DFT results

Calculations on N [C2/m] (at 0.5 GPa) with HLE16 yield a conduction-band effective mass of 2.87 m_e.

With PBEsol, we obtain for Pb3Cd5S8 [#156] an E_form of -0.5 eV per atom.

With r²SCAN+rVV10, we obtain for TiSTe [#166] (remark: doubtful: it includes the strain energy of another functional's geometry) an E_form of -1.2 eV per atom.

With PBEsol, we obtain for Mg4HfSiO8 [P3m1] a strong-absorption edge at α = 10 × 10⁴ cm⁻¹ of 5.651 eV, a spectral reflectance at 589 nm of 8.934 %, a n(589 nm) of 1.853, an optical constant k at λ = 589 nm of 0.000, a n(193 nm) of 2.512 and an optical constant k at λ = 193 nm of 0.493.

Calculations on Hg2SnGeSb3P [P1] with PBEsol yield an average DOS within approximately ±0.2 eV of the Fermi level of 0.056 states/eV per atom.

Calculations on Ru6In5Sn [#65] with AM05 (remark: doubtful: it includes the strain energy of another functional's geometry) yield an E_form of 0.1 eV per atom.

Calculations on Al2Si2S5O [#8] with PBEsol+D3(BJ) (remark: doubtful: it includes the strain energy of another functional's geometry) yield an E_form of -1.2 eV per atom.

With MACE-MPA-0 (machine-learned potential), we obtain for Ba2TcO4 [#139] a lowest zone-centre optic mode frequency (negative when imaginary) of 82.19 1/cm.

With HSE06, we obtain for Sr2IrO4 [#123] (-2% (100) biaxial strain) a theoretical band gap Eg of 1.9 eV. Measurements on unstrained Sr2IrO4 (K2NiF4-type layered perovskite, I41/acd) find a band gap of 0.41 eV (single crystal, 10 K, reflectance spectroscopy with Kramers-Kronig analysis).

With r2SCAN, we obtain for MAX-phase Nb2GaC (uniaxial strain ∥ [11-20]: +2.4%) a theoretical band gap Eg of 0.0 eV.

With revTPSS, we obtain for ZrMo6P4 [P-6m2] an average DOS within approximately ±0.4 eV of the Fermi level of 0.691 states/eV per atom.

With PET-OMat-S (machine-learned potential), we obtain for SrCaAu4Sn4 [P4mm] (remark: without LO-TO splitting) a highest Γ-point phonon frequency of 175 1/cm.

Calculations on VNi [#123] with r2SCAN yield a cell parameter a of 2.498 Å, a c of 3.709 Å, a D_calc of 7.863 g/cc and a mean NN distance of 2.498 Å.

Calculations on Ti3Co5Al4 [#25] (+3% (010) biaxial strain) with r2SCAN (remark: doubtful) yield an average DOS within approximately ±0.4 eV of the Fermi level of 0.571 states/eV per atom, a near-EF spin polarization of -1.99 % and a maximum site-projected spin moment of 1.098 Bohr magnetons.

Calculations on Mn5Fe2Pd7 [#123] with PBEsol (remark: not the ground state) yield an average DOS within approximately ±0.4 eV of the Fermi level of 0.695 states/eV per atom, a near-EF spin polarization of -52.94 %, a C11 of 164.1 GPa, a C12 of 189.6 GPa, a C13 of 129.8 GPa and a C33 of 219.9 GPa.

Calculations on Zn3Ge [#194] with r2SCAN yield a D_calc of 6.990 g/cc, a mean NN distance of 2.688 Å, a cell parameter a of 5.398 Å, a c of 5.061 Å and an avg. NN distance at the Zn site (12 neighbors) of 2.835 Å.

Calculations on Zr2S3Se [#42] (P = 8 GPa) with rVV10 yield an average DOS within approximately ±0.2 eV of the Fermi level of 0.448 states/eV per atom.

Calculations on PbGe3 [#115] with PET-OMat-S (machine-learned potential) yield a bulk modulus of 46 GPa.

With MS2, we obtain for FeSi-type CrSi an average DOS within approximately ±0.2 eV of the Fermi level of 0.910 states/eV per atom.

Calculations on InSeBr [P3m1] with LDA yield a theoretical smallest direct gap of 1.499 eV.

With HSE06, we obtain for PNbO4 [#15] a strong-absorption edge at α = 10 × 10⁴ cm⁻¹ of 3.995 eV, a spectral reflectance at 589 nm of 13.02 %, a n(589 nm) of 2.129, an optical constant k at λ = 589 nm of 0.000, a n(193 nm) of 2.397 and an optical constant k at λ = 193 nm of 1.323.

With PBEsol, we obtain for ReNiSn [#216] a lowest zone-centre optic mode frequency (negative when imaginary) of 149.3 1/cm.

With LDA, we obtain for ScHI2 [R3m] (+3% shear strain between [1-100] and [0001]) a hole effective mass (harmonic mean over directions) of 1.151 m_e, an energy relative to the unstrained structure of 0.571 meV atom⁻¹ and a shear stress of 0.290 GPa.

With PBEsol, we obtain for In4ZrTe4 [#2] an atomic volume of 30 Å3/atom.

Calculations on Mo2FePt9 [P4/mmm] (on the lattice of Cr2FePt9) with BLYP (remark: doubtful) yield an average DOS within approximately ±0.4 eV of the Fermi level of 1.076 states/eV per atom, a near-EF spin polarization of -34.83 % and a maximum site-projected spin moment of 3.099 Bohr magnetons.

Calculations on C4Br6 [#12] with r²SCAN+D3(BJ) yield an E_form of 0.3 eV per atom.

With PBEsol+U, we obtain for AuGaCl4 [I-4] a conduction-band effective mass of 0.44 m_e.

With HSE06, we obtain for Sc3BiSeO5 [#11] a theoretical band gap Eg of 2.8 eV.

Calculations on ZrCu2Sn [P63/mmc] (-1.2% biaxial strain in the (0001) plane) with PET-OMat-S (machine-learned potential) yield an atomic volume of 17 Å3/atom.

Calculations on Li2MgCdAs2 [#115] with PBEsol (remark: doubtful) yield an ε(0) of 16.

Calculations on Cs2PdS2 [#36] (-1.2% (100) biaxial strain) with r2SCAN yield an atomic volume of 30 Å3/atom.

Calculations on ThTeF2 [Pmmn] with PBEsol yield a median energy of optical transitions of 4.445 eV.